Calculated properties

At the WC level, monoclinic Zn3Tl3Al2GaO12 (Cm) (remark: doubtful) shows a hole eff. mass (directional harmonic avg.) of 2.305 m0. According to DFT (PBEsol), Ca substituting for Sr in SrPtGe3 (I4mm) (11.1% Ca) has a lattice constant a of 4.471 Å, a unit-cell edge length c of 10.11 Å, an average distance from the dopant site to its 17 nearest neighbors of 3.385 Å and an atomic volume change ΔΩ/Ω0 of -0.320 %. According to EAM (force field), trigonal Al2Cu (P-3m1) (remark: doubtful: it relaxed to a cell whose proportions differ from the given one's by over 8%) has a cell volume per atom of 14 Å^3/atom. In the lab, Al2Cu (I4/mcm) shows a volume of 14.96 Å³/atom (diffraction). According to GLLB-SC, a neutral Te vacancy (V_Te) (site 1 of 6) in trigonal Cd5HgTe6 (P3m1) (36-atom host supercell) has a calculated largest spacing between adjacent energy levels near the Fermi level of 1.724 eV and a calculated energy gap between occupied and unoccupied states of 1.724 eV. At the DFT (PBEsol) level, tetragonal TiZrCN (P4mm) shows a formation enthalpy of -1.4 eV atom⁻¹. At the PBE+D3(BJ) level, a nanosheet of rhombohedral ordered GaTe0.5Se0.5 (R3m) (2-layer stack) shows a cleavage energy Ecl of 0.3 J/m². According to PBE+D3(BJ), substitutional In on the Pb site (In_Pb) in rhombohedral PbCdI4 (R-3m) (substituted fraction x = 1/4) (remark: doubtful: the moment doesn't fit the electron count, so bands are partly filled on this k-mesh) has a net μ_spin per cell of 0.778 Bohr magnetons and a max. atomic spin moment ms of 0.225 Bohr magnetons. According to r2SCAN+rVV10, a neutral S-on-Fe antisite in marcasite FeS2 (Pnnm) (24-atom cell) (remark: doubtful: the moment doesn't fit the electron count, so bands are partly filled on this k-mesh) has a net μ_spin per cell of 1.748 Bohr magnetons and a max. atomic spin moment ms of 0.314 Bohr magnetons. According to r2SCANh, trigonal In3GaAl2As6 (P3m1) has a calculated largest spacing between adjacent energy levels near the Fermi level of 0.965 eV and a calculated energy gap between occupied and unoccupied states of 0.965 eV. According to DFT (PBEsol), Ga3AlP3Sb (P3m1) has a lattice constant a of 3.957 Å and a unit-cell edge length c of 13.10 Å. At the DFT (r2SCAN) level, SnO2 (P42/nmc) shows a cell volume per atom of 11 Å^3/atom. As measured, SnO2 (P42/mnm) has a volume of 11.91 Å³/atom (diffraction). According to AM05, substitutional As on the Te site (As_Te) (site 4 of 5) in trigonal Cd5ZnSeTe5 (P3m1) (substituted fraction x = 1/15) (remark: doubtful: it includes the strain energy of another functional's geometry) has an energy of substitution of 1.3 eV. At the DFT (LDA) level, substitutional Fe on the Co site (Fe_Co) (6-fold site) in cubic Ti4Co7Ge6 (Im-3m) (substituted fraction x = 1/14) shows an average DOS within approximately ±0.4 eV of the Fermi level of 0.611 states/eV per atom. At the LAK level, orthorhombic ordered PtGe0.25Si0.75 (Pmn21) shows an average DOS within approximately ±0.4 eV of the Fermi level of 0.235 states/eV per atom. At the DFT (PBEsol) level, wurtzite CdS (P63mc) shows a lattice constant a of 4.130 Å, a unit-cell edge length c of 6.721 Å, a theoretical density of 4.834 g/cm^3, a mean NN distance of 2.525 Å and a mean interatomic distance between cadmium and its 4 nearest neighbouring atoms of 2.526 Å. In experiments on it, a = 4.136, c = 6.714 Å and the density is 4.9 g/cm³ (greenockite, 298 K). At the r2SCAN+D3(BJ) level, P substituting for S (site 1 of 4) in Mo3S4SeTe (Cm) (1 in 20) shows a calculated largest spacing between adjacent energy levels near the Fermi level of 0.788 eV and a calculated energy gap between occupied and unoccupied states of 0.000 eV. According to SevenNet-0 (machine-learned potential), orthorhombic TiNiSi has a formation enthalpy of -0.9 eV atom⁻¹. At the DFT (r2SCAN) level, a neutral N interstitial (N_i) in rhombohedral ordered Sc0.5Al0.5N (R-3m) (32-atom host supercell) shows a maximum host-atom displacement of 0.648 Å. At the PBE+D3(BJ) level, a neutral Nb interstitial (Nb_i) in trigonal NbSnS3Se (P3m1) (24-atom host supercell) shows a maximum host-atom displacement of 0.229 Å. According to DFT (LDA), a nanosheet of monoclinic ZrTiSnSe6 (Cm) (1L) has an ionization potential (IP) of 5.7 eV. At the DFT (PBE) level, rhombohedral YLuAsBi(11-20) (R3m) (film 8.4 angstroms in thickness) shows an electron work function of 3.9 eV. At the DFT (r2SCAN) level, substitutional Y on the Sc site (Y_Sc) in hexagonal Sc3Al (P63/mmc) (8.33% Y-doped) shows a lattice constant a of 6.371 Å, a unit-cell edge length c of 5.063 Å, an average distance from the dopant site to its 12 nearest neighbors of 3.189 Å and an atomic volume change ΔΩ/Ω0 of 2.146 %. According to rSCAN, a neutral Li interstitial in PbBi2TiO6 (R3) (30-atom cell) has a net μ_spin per cell of 1 Bohr magnetons and a max. atomic spin moment ms of 0.179 Bohr magnetons. According to DFT (PBE), tetragonal ordered CdTe0.5Se0.5 (P-4m2) has a polycrystalline shear modulus in the Voigt-Reuss-Hill approximation of 13.81 GPa, a Hill Young's modulus EH of 37.13 GPa, an enthalpy of mixing ΔH_mix from the F-43m end members CdTe and CdSe of 13.38 meV atom⁻¹, a Poisson's ratio (Voigt–Reuss–Hill average) of 0.344, a polycrystalline longitudinal sound velocity of 3.271 km/s and a polycrystalline transverse sound velocity of 1.594 km/s. At the AM05 level, a nanosheet of In5GaTe6 shows an E_vac − E_CBM of 3.8 eV. At the DFT (PBEsol) level, orthorhombic TiTaAl4(010) (Amm2) (film 3.9 angstroms in thickness) shows a surface energy σ of 2.0 J/m². According to PBE+D3(BJ), a nanosheet of monoclinic SnSSe (P21/m) (2-layer stack) has an ionization potential (IP) of 6.0 eV. According to DFT (LDA), a neutral Al vacancy in AlSb (P3m1) (under -0.75% of biaxial strain in the (0001) plane, 36-atom cell) has a calculated largest spacing between adjacent energy levels near the Fermi level of 0.908 eV and a calculated energy gap between occupied and unoccupied states of 0.000 eV. Experiment gives undoped AlSb (phase not stated) a band gap of 1.6 eV (indirect, conduction minimum at X). According to SevenNet-l3i5 (machine-learned potential), BaScO2F (P4/mmm) has a polycrystalline shear modulus in the Voigt-Reuss-Hill approximation of 69.72 GPa, a Hill Young's modulus EH of 173.8 GPa, a C11 of 221.9 GPa, a C12 of 87.56 GPa, a C13 of 50.05 GPa and a C33 of 212.1 GPa. At the DFT (PBE) level, substitutional Ru on the Nb site (Ru_Nb) (site 2 of 2) in rhombohedral ordered Na0.5Li0.5NbO3 (R3) (substituted fraction x = 1/8) shows an energy of substitution of 7.0 eV. At the RPBE level, B1 CdSe(110) (film 4.0 angstroms in thickness) shows an E_vac − E_CBM of 4.0 eV. Experimentally, CdSe (hexagonal, P63mc) has an electron affinity of 4.95 eV. According to DFT (PBE), hexagonal TiCoSi (P-62m) has a cell volume per atom of 13 Å^3/atom.